double perovskite La₂MgZrO₆, neutral vacant O site | r²SCAN | change of the net moment by a vacancy: 0.00 μB
SrCuSi (P63/mmc) | r2SCAN+rVV10 | net moment: 0.0 μB per atom
CO₂ phase V | r2SCAN+rVV10 | computed least direct gap: 8.92 eV
Rh2Sn2I (I4/mmm) | r²SCAN | density: 7.70 g/cm³ | energy above competing phases: 485 meV/atom | cohesive energy: 3.72 eV/atom | states at Fermi level: 0.90 per eV per atom
Rb3SiH3S2 (I4cm) | HSE06 | energy of formation: -0.7 eV per atom
B2SO6 (C2) | r2SCAN+rVV10 | density: 3.07 g/cm³ | energy above competing phases: 64 meV/atom | cohesive energy: 5.58 eV/atom
W₂Te₃Se (P3m1), (0001) slab | r2SCAN+rVV10 | surface energy: 0.2 J/m²
tetragonal perovskite TiSnO₃ (P4mm) | r²SCAN | electron self-trapping energy: 0.12 eV | depth of the self-trapped electron's level: 0.75 eV
Dy₂Se₂S (Immm) | r2SCAN+rVV10 | density: 6.29 g/cm³ | energy above competing phases: 40 meV/atom
Co₇Ge (Pmm2) | r²SCAN | energy of the cheapest swap of two unlike atoms: 0.04 eV
Ag₁₂Cu₄TeBr₁₅ (I4̄3m) | r²SCAN | density: 5.24 g/cm³ | energy above competing phases: 43 meV/atom | cohesive energy: 2.63 eV/atom | states at Fermi level: 0.32 per eV per atom
W2Si (I4/mcm), (211) surface | r²SCAN | adsorption energy of whole H2O in r2SCAN: -1.05 eV
Cs2Mg25H52 (I-42m) | r2SCAN+rVV10 | net moment: 0.0 μB per atom
Ti₃TaN₄ (I4/mmm) | r²SCAN | energy of formation: -1.7 eV per atom
CaHgF₄ (P4/mmm) | r2SCAN+rVV10 | density: 6.41 g/cm³ | energy above competing phases: 10 meV/atom | cohesive energy: 4.05 eV/atom
NaTi₃W₂N₆ (R3̄m) | r²SCAN | net moment: 0.0 μB per atom
Tb₂Pd₂Sn (P4/mbm) | r²SCAN | volume: 22 Å³ per atom
AlAsS₃ (C2/m) | the study of doping limits (r2SCAN+rVV10, against HSE06's band edges) | p-type doping limit above the valence-band top: 0.44 eV
Ge₂SiN₄ (P2₁/m), (1 0 1) slab | r²SCAN | ionization potential: 5.5 eV
Ga₂S₃ (Cmc2₁) | r2SCAN+rVV10 | bulk modulus: 27 GPa [expt.: Ga2S3 (Cc): bulk modulus 47 GPa (powder, high-pressure X-ray diffraction)]
K₂WO₄ (C2/m), Ba substitutional on K | the study of a defect in HSE06 (on r2SCAN's structures) | dopant donor level below the conduction-band bottom, by HSE06: 0.77 eV | defect's acceptor level by HSE06, above the valence-band top: 5.97 eV | defect's deepest level by HSE06, from the nearer band edge: 0.77 eV
Cs2GeCl4 (Pnma) | r2SCAN+rVV10 | shear modulus: 6 GPa | Young's modulus: 17 GPa
Y₂Zr₇O₂N₈ (R3̄m), (0001) slab | r²SCAN | work function: 5.4 eV
Sn₁₄Te₁₃S (R3) | HSEsol | density: 6.42 g/cm³ | energy above competing phases: 15 meV/atom
NaAl3 (P63/mmc) | r²SCAN | energy of formation: 0.0 eV per atom
K₂HgSe (Fm3̄m) | r2SCANh | volume: 31 Å³ per atom
Mn₂Rh₂Sb (P4/nmm), (0 0 1) slab | r²SCAN | adsorption energy of O by r2SCAN: 1.51 eV | adsorption energy of CO by r2SCAN: -0.70 eV | adsorption energy of O less that of CO by r2SCAN: 2.21 eV
Ba₅V₃O₁₂Cl (P6₃/m) | r2SCAN+U | density: 4.71 g/cm³ | energy above competing phases: -10 meV/atom
NiMnAl₄O₉ (Cc), (1 3 1̄) slab | r2SCAN+U (remark: may be polar) | surface energy: 1.7 J/m²
CaMg₂Mn₂(CN₂)₅ (C2/m) | r2SCAN+rVV10 | volume: 12 Å³ per atom
Ag₇MgBeAl₇Te₁₆ (P2), (1 1 1) slab | r²SCAN | surface energy: 0.3 J/m²
Ca₂CdSnTe₄ (P4/mmm) | HSE06 | computed band gap: 0.0 eV